crystal, space group, case, theory, remark, total magnetic moment per atom [Bohr magnetons per atom], expt.
USb2, No. 129, under uniaxial strain of +1.5% in the [100] direction, vdW-DF-cx+SOC, -, 0.00, -
Fe2Co3Ga, No. 164, -, mBEEF, -, 1.67, -
PuPd2Si2, No. 139, (110) in-plane biaxial strain of +2.4%, LDA (VWN), -, 0.00, -
Mn3WO6, No. 148, under uniaxial strain of -1% in the [11-20] direction, rSCAN, not the ground state, 1.50, -
Ba2RuFeSe6, No. 225, -, r2SCAN, -, 0.76, -
Ta2VFe3, No. 166, parallel spin alignment, HSE06, -, 1.07, -
Sr2SnIrO6, No. 12, -, PBEsol+SOC, -, 0.02, -
RhAgP2O8, No. 12, -, MS-PBEl, -, 0.06, -
Pr2O2Se, No. 164, -, r2SCAN+SOC, -, 0.79, -
VRhTe, No. 216, -, PBEsol, -, 0.67, -
FeIrNiAl, Pmmm, -, WC, -, 0.87, -
EuCuAs, P4/nmm, -, HSE06, -, 2.33, "EuCuAs (hexagonal Ni2In-type, P63/mmc): saturation moment per atom 2.333 μB (single crystal, in a saturating field, 2 K, vibrating sample magnetometry)"
Cr2Fe, P-3m1, -, LDA (VWN), -, 0.65, -
Cs2MnCl5Br, No. 107, "spiral order, spins rotating in 120° steps", HSE06, -, 0.00, -
HfZrMoO6, No. 8, -, LDA, -, 0.21, -
FePdPt2Ni4, No. 115, 12 GPa, r2SCAN, -, 0.90, -
GdSnO, No. 129, -, PBEsol+SOC, -, 2.31, -
Ti2Co4CuNi, P4/mmm, at 10 GPa, r2SCAN, doubtful, 0.33, -
MnAsS4, C2/m, spins up-up-down, HSE06, -, 0.15, -
Fe5Al3, No. 65, under uniaxial strain of -0.75% in the [001] direction, WC, -, 0.41, -
BaCr2O4, No. 74, -, PBEsol, not the ground state, 0.00, -
Sr4CrFeO6, No. 12, under uniaxial strain of -1.6% in the [001] direction, LDA, -, 0.00, -
Fe4NiGa2, No. 166, "+1.5% (0001) biaxial strain, out-of-plane dimension fixed", MS-B86bl, -, 1.34, -
FeCo3Pd, No. 2, ordered P-1 structure with 75% unlike-atom pairs, r2SCAN, -, 1.74, -
Sc5Co4In, No. 123, -, BLYP+SOC, doubtful, 0.13, -
Fe7Pb7F34, No. 12, -, HSE06, not the ground state, 0.71, -
RuInO4, No. 14, (001) in-plane biaxial strain of +3%, HSE06, -, 0.50, -
PbMn2F6, No. 162, alternating spin-up and spin-down (11-20) planes, LAK, -, 0.00, -
WFeRu6, No. 123, -, r2SCAN, not the ground state, 0.00, -
LaIrSbO6, No. 149, (0001) in-plane biaxial strain of -4.5%, r2SCAN, -, 0.11, -
IrCo8, No. 139, 16 GPa, LDA, -, 1.04, -
FeSb2O6, No. 163, -, LDA, -, 0.46, -